* HfTiNb2N4 in P2/m, ε_biax = +1.5% in the (001) plane: MACE-MPA-0 (machine-learned potential) strain energy 4.487 meV/atom, half-trace of the in-plane stress tensor (compression negative) 4.247 GPa
* GeSi3O8 in Immm, biaxially strained by +1.5% in the (001) plane, cell otherwise fixed: rigid-ion Morse (force field) strain energy 9.040 meV/atom, half-trace of the in-plane stress tensor (compression negative) 10.80 GPa
* FePtPdNi in Pmmm, ε_biax = +2.4% in the (100) plane: GGA-PBE density of states N(E) averaged over approximately EF ± 0.2 eV 0.801 states/eV per atom, spin polarization near EF -61.55 %, largest local magnetic moment (spin contribution) 3.257 Bohr magnetons
* MgCdSe2 in P6_3mc: GGA-PBE softest optical mode frequency at q = 0 (negative if unstable) 27.04 1/cm
* Hg2Zn3SeTe4 in Imm2, ε_biax = +3% in the (001) plane: Stillinger-Weber (force field) volume per atom 30 Å³/atom
* TiTaN2 in P4/mmm: WC density of states N(E) averaged over approximately EF ± 0.2 eV 0.445 states/eV per atom
* delafossite AgInO2, ε_biax = -1.2% in the (10-10) plane: PET-OMAD-S (machine-learned potential) (remark: without LO-TO splitting) highest Γ-point phonon frequency 614 1/cm; vs measured: unstrained AgInO2 (3-layer polytype, R-3m): highest zone-centre phonon = 614 cm⁻¹ (powder, Raman)
* TiV2TaO8 in Pm: revTPSS density of states N(E) averaged over approximately EF ± 0.4 eV 0.299 states/eV per atom, spin polarization near EF 99.20 %, largest local magnetic moment (spin contribution) 1.445 Bohr magnetons
* NaZnCO3F in P-6m2, pressurized to 2 GPa: r²SCAN electron effective mass 0.45 m_0
* Ga4TeSeS2 in P3m1: PET-MAD-S 1.6+D3(BJ) (machine-learned potential) elastic stiffness c44 10.88 GPa
* Al5As4Sb in I-4m2, ε_biax = +0.5% in the (001) plane: GFN1-xTB (tight binding) volume per atom 22 Å³/atom
* Fe2AlO4 spinel: GGA-PBE density of states N(E) averaged over approximately EF ± 0.4 eV 0.377 states/eV per atom, spin polarization near EF -91.24 %, largest local magnetic moment (spin contribution) 3.979 Bohr magnetons
* PdCo3 in P-6m2: GGA-PBE formation enthalpy 0.1 eV per atom
* 3R-CrCuO2, pressurized to 10 GPa: GGA-PBEsol largest local magnetic moment (spin contribution) 2.326 Bohr magnetons; vs measured: CrCuO2 (R-3m): ordered moment = 2.8 μB (for Cr, give or take 0.2, the largest moment of an elliptical helix, at 5 K, by neutron diffraction, on a single crystal)
* TaRe in P4/nmm: GGA-PBE ρ0λ within the basal plane 9.735 10⁻¹⁶ Ω m², out-of-plane (c-axis) ρλ product 14.05 10⁻¹⁶ Ω m²
* LuSi2TaO8 in I-4, ε_biax = +2.4% in the (001) plane: GGA-PBE ε⊥ (normal to the (001) plane) -2.109 %